Within LDA, Zn2CdSTe2 [C222, #21] (ε_biax = +2% in the (001) plane, all other strains zero) is found to have a density of states within about 0.2 eV of the Fermi level of 0.024 states/eV per atom, an energy relative to the unstrained cell of 7.664 meV/atom and a mean in-plane stress, positive in tension of 2.484 GPa. wurtzite InN [P63mc] (+1.5% shear strain between [11-20] and [1-100]) was studied in PBE0, where its computed band gap equals 1.34 eV. When unstrained InN (P63mc) is measured, the band gap is 0.7 eV (photoluminescence). Hg3Pb2SeTe4 [Immm, #71] was studied in EV93, where its computed band gap equals 0.00 eV. Within TASK, Bi2TeO6 [Cmce] is found to have a computed smallest direct gap of 2.163 eV. Within SOGGA, InPd6Gd2 [P-3m1, #164] is found to have a volume of 18.3 Å³/atom. Within r2SCAN+SOC, Mg3Fe2Ce [P6/mmm, #191] (remark: doubtful) is found to have a magnetic moment of 0.00 μB/atom. Within r²SCAN, Pd4TiHf2P4 [Pm, #6] (-0.75% axial strain in the [001] direction) is found to have a longest distance from Ti to its first shell of neighbours of 3.037 Å and a mean transverse strain of 0.255 %. Within r²SCAN, Ni3Ge [Fm-3m, #225] is found to have a volume of 11.1 Å³/atom. Within r²SCAN, CuIrHf [Cmcm, #63] is found to have a bulk modulus of 196 GPa. SbSe2 [C2/m, #12] (biaxially strained by -2% in the (001) plane) was studied in PET-OMAD-S+D3(BJ) (machine-learned potential), where its volume equals 23.9 Å³/atom. Within EAM (force field), Pd3Mg [Pmmn, #59] (pressurized to 3 GPa) is found to have a volume of 15.8 Å³/atom. Within GFN1-xTB (tight binding), Al2InP3 [Imm2, #44] is found to have a volume of 23.0 Å³/atom. Within r²SCAN, MoZnN2 [P-6m2, #187] is found to have a density of 7.866 g/cm³, a mean distance to the nearest neighbour of 2.096 Å, a lattice constant a of 2.897 Å and a lattice constant c of 22.00 Å. Within rev-vdW-DF2, GeCl3 [R-3, #148] is found to have a volume of 30.3 Å³/atom. PtAgCuAl [Pmmm] was studied in PET-MAD-S 1.6 (machine-learned potential), where its shear modulus (Hill average) equals 54.58 GPa, its Young's modulus (Hill average) equals 145.4 GPa, its Poisson's ratio (Hill average) equals 0.332, its longitudinal speed of sound in a polycrystal equals 4.376 km/s, its transverse speed of sound in a polycrystal equals 2.196 km/s and its elastic Debye temperature equals 301.2 K. Within BEEF-vdW, SnHf4S10 [C2/m, #12] (remark: doubtful: it includes the strain energy of another functional's geometry) is found to have a formation energy of -1.37 eV/atom. Al5P4As [R-3m, #166] was studied in GGA-PBEsol, where its volume equals 16.4 Å³/atom. Within PBEsol+DMFT, low-temperature orthorhombic NiLa2O4 (pressurized to 2.5 GPa) is found to have a computed band gap of 0.35 eV. In the lab, NiLa2O4 (Cmce) at ambient pressure shows an optical gap of 4.0 eV (for charge-transfer excitations, at an unstated temperature). PbBaF6 [R-3, #148] was studied in PET-MAD-S 1.6+D3(BJ) (machine-learned potential), where its lowest optical phonon at the zone centre (negative if imaginary) equals 96.01 cm⁻¹. Within HSE06, AlCsAsH [P3m1, #156] (biaxially strained by +0.8% in the (0001) plane) (remark: doubtful) is found to have a hole mass (harmonic mean over directions) of 0.386 m_e. CuNa4Br5 [R3m, #160] was studied in HSE06, where its density equals 2.833 g/cm³, its mean distance to the nearest neighbour equals 2.723 Å, its lattice constant a equals 4.455 Å, its lattice constant c equals 56.80 Å and its mean distance from the Na site to its 4 nearest neighbours equals 2.813 Å. OsCsBr6 [R-3m, #166] (pressurized to 1 GPa) was studied in GAM, where its magnetic moment equals 0.38 μB/atom. SnAl2BaO6 [R-3, #148] (using the BaAl2PbO6 cell parameters) was studied in r²SCAN, where its hole mass (harmonic mean over directions) equals 2.005 m_e. FeMnGe [Pmmn, #59] (biaxially strained by +1.6% in the (001) plane) was studied in HSE06, where its computed band gap equals 0.00 eV.